PBE predicts that Li7Ag2N3 (space group R-3m) has an isotropic shear modulus μ (Hill approximation) of 37.93 GPa, an E_Hill of 94.85 GPa, a single-crystal elastic constant C11 of 111.4 GPa, a single-crystal elastic constant C12 of 29.83 GPa, a single-crystal elastic constant C13 of 21.79 GPa and a single-crystal elastic constant C33 of 220.9 GPa.
MACE-MPA-0 (machine-learned potential) gives Si3C2Ge (space group Imm2) an isotropic shear modulus μ (Hill approximation) of 68.91 GPa, an E_Hill of 179.8 GPa, a Poisson's ratio (Voigt–Reuss–Hill average) of 0.305, a Vickers hardness (empirical model) of 10.40 GPa, a longitudinal wave velocity of the polycrystalline aggregate of 8.073 km/s and a polycrystalline transverse sound velocity of 4.276 km/s.
GFN1-xTB (tight binding) predicts that GaAl4As4P (space group I-4) has an isotropic shear modulus μ (Hill approximation) of 30.81 GPa, an E_Hill of 79.93 GPa, a single-crystal elastic constant C11 of 99.62 GPa, a single-crystal elastic constant C12 of 45.15 GPa, a single-crystal elastic constant C13 of 52.20 GPa and a single-crystal elastic constant C33 of 93.27 GPa.
rev-vdW-DF2 gives Ge2SSe (space group Pmn21) an isotropic shear modulus μ (Hill approximation) of 20.24 GPa, an E_Hill of 49.27 GPa and a Poisson's ratio (Voigt–Reuss–Hill average) of 0.217.
LDA gives lithium bismuthate (space group R-3) an isotropic shear modulus μ (Hill approximation) of 32.16 GPa, an E_Hill of 85.08 GPa, a single-crystal elastic constant C11 of 176.6 GPa, a single-crystal elastic constant C12 of 87.13 GPa, a single-crystal elastic constant C13 of 35.11 GPa and a single-crystal elastic constant C33 of 101.2 GPa.
PET-OMat-S+D3(BJ) (machine-learned potential) predicts that As2Sb2SeS2Te3 (space group P-1) has an isotropic shear modulus μ (Hill approximation) of 18.15 GPa, an E_Hill of 45.80 GPa, a highest Γ-point phonon frequency of the simulation cell of 250.6 cm⁻¹ and a ΔH_mix relative to As2Sb2S3Te3 (C2/m) and As2Sb2Se3Te3 (C2/m) of 1.730 meV/atom.
MACE-MPA-0 (machine-learned potential) predicts that Al2NP (space group P3m1) has an isotropic shear modulus μ (Hill approximation) of 54.37 GPa, an E_Hill of 141.4 GPa, a single-crystal elastic constant C11 of 175.1 GPa, a single-crystal elastic constant C12 of 84.07 GPa, a single-crystal elastic constant C13 of 74.48 GPa and a single-crystal elastic constant C33 of 255.9 GPa.
SevenNet-0 (machine-learned potential) predicts that BaCaPt3O8 (space group R3m) has an isotropic shear modulus μ (Hill approximation) of 35.32 GPa, an E_Hill of 96.47 GPa, a highest Γ-point phonon frequency of the simulation cell of 595.7 cm⁻¹, a ΔH_mix relative to Ca2Pt3O8 (R-3m) and Ba2Pt3O8 (R-3m) of 21.69 meV/atom, a Poisson's ratio (Voigt–Reuss–Hill average) of 0.366 and a longitudinal wave velocity of the polycrystalline aggregate of 4.655 km/s.
MACE-MPA-0+D3(BJ) (machine-learned potential) gives Li2TaNbO6 (space group R-3) an isotropic shear modulus μ (Hill approximation) of 96.50 GPa, an E_Hill of 237.5 GPa, a single-crystal elastic constant C11 of 275.2 GPa, a single-crystal elastic constant C12 of 61.59 GPa, a single-crystal elastic constant C13 of 98.95 GPa and a single-crystal elastic constant C33 of 253.2 GPa.
PBE gives AlGaN2 (space group R-3m) an isotropic shear modulus μ (Hill approximation) of 164.6 GPa, an E_Hill of 399.1 GPa, a Poisson's ratio (Voigt–Reuss–Hill average) of 0.213, a longitudinal wave velocity of the polycrystalline aggregate of 8.892 km/s, a polycrystalline transverse sound velocity of 5.371 km/s and an elastic-constant Debye temperature TD of 847.5 K.
MACE-MPA-0 (machine-learned potential) predicts that Al4As3P (space group P-43m) has an isotropic shear modulus μ (Hill approximation) of 38.31 GPa, an E_Hill of 100.4 GPa, a highest Γ-point phonon frequency of the simulation cell of 368.6 cm⁻¹, a ΔH_mix relative to AlP (F-43m) and AlAs (F-43m) of 5.779 meV/atom, a Poisson's ratio (Voigt–Reuss–Hill average) of 0.311 and a Vickers hardness (empirical model) of 5.785 GPa.
SevenNet-0 (machine-learned potential) predicts that FeCoNi (space group I4mm) (remark: doubtful: it relaxed to a cell whose proportions differ from the given one's by over 8%) has an isotropic shear modulus μ (Hill approximation) of 42.99 GPa, an E_Hill of 103.2 GPa, a single-crystal elastic constant C11 of 116.9 GPa, a single-crystal elastic constant C12 of -4.06 GPa, a single-crystal elastic constant C13 of 51.51 GPa and a single-crystal elastic constant C33 of 97.71 GPa. When FeCoNi (alloy, Fm-3m) is measured, the shear modulus is 65 GPa (isotropic average from single-crystal sound velocities). When FeCoNi (Fm-3m) is measured, the Young's modulus is 162 GPa (polycrystal).